DFT results

Compound & Space group & System & Theory & Conduction-band effective mass [m₀] & measured \\
\hline
NaCl & R3m, No. 160 & biaxially strained by +1.5% in the (11-20) plane & DFT (r2SCAN) & 0.49 & - \\
Bi2O2Se & I4/mmm, No. 139 & - & HLE17 & 0.21 & electron mass = 0.37 m_e (along c) \\
InBiSb2O8 & I-4, No. 82 & - & GAM & 1.41 & - \\
β-SnS & Cmcm & -1% biaxial strain in the (010) plane & LMBJ & 0.27 & unstrained SnS (orthorhombic, Pnma): electron mass = 0.45 m_e (density-of-states) \\